DFT results

compound, symmetry, functional, formation energy from the elements [eV atom⁻¹], measured
LiNiF6, R-3, r2SCAN+U, -1.7, -
Pb2AcF7, I4/mmm, r2SCAN+rVV10, -3.4, -
Pb2BiO2, P2_1/c, rev-vdW-DF2, -0.9, -
BN9, R3, r2SCAN+D4, 0.4, -
CaSnS2, I4_1/amd, vdW-DF-cx, -1.4, -
AgInSiSe4, I-4, r2SCAN, -0.5, -
CaSn, Cmcm, r2SCAN+rVV10, -0.8, "formation enthalpy = -38 kcal/mol, or -0.824 eV/atom (298 K)"
Mo2N, Pnnm, PBEsol, -0.4, "Mo2N (phase not stated): formation enthalpy = -19.5 kcal/mol (298.15 K, combustion calorimetry)"
BaTaS3, P6_3/mmc, r2SCAN, -1.8, -
LiBrO3·H2O, P1, rev-vdW-DF2, -0.8, -
PtSnO4, P2/m, r2SCAN, -1.2, -
LiFeTi2O6, R3, r2SCAN+U, -2.8, -
RbKPt, F-43m, r2SCAN, 0.0, -
CsCaTaO4, P21/m, r2SCAN, -3.0, -
RbP, P2_12_12_1, r2SCAN+rVV10, -0.5, -
NbO-type MoN, -, r2SCAN, -0.4, "MoN (phase not stated): formation enthalpy = -70 kJ/mol, or -0.363 eV/atom"
LaAcF6, P-6m2, r2SCAN, -4.5, -
LaAl3Br12, P3121, r2SCAN+rVV10, -1.5, -
NaLa2TaO6, P2_1/c, PBEsol, -3.1, -
Rb3In2P3, P-62m, r2SCAN+rVV10, -0.4, -
Zr2TaCN2, I4/mmm, r2SCAN, -1.5, -
CaCrN2, I-42d, r2SCAN, -0.9, -
RbPdH3, I4/mcm, r2SCAN, -0.2, -
Rb2Nb4O5F2, I4/mmm, PBEsol, -2.5, -
SrCoO3, I4/mmm, r2SCAN, -2.0, -
SrHg2Cd, Fm-3m, PBEsol, -0.4, -
NiCuSn2, Pmma, r2SCAN, -0.1, -
alpha-MgH2, -, r2SCAN, -0.3, formation enthalpy = -76.1 kJ/mol
GaAlO3, R-3c, HSE06, -2.3, -
Na2SrZnSb2, Pmc2_1, r2SCAN+rVV10, -0.7, -
CdBrF, Pmmn, r2SCAN+D4, -1.7, -
KCuTe2, P4/nmm, r2SCAN, -0.6, -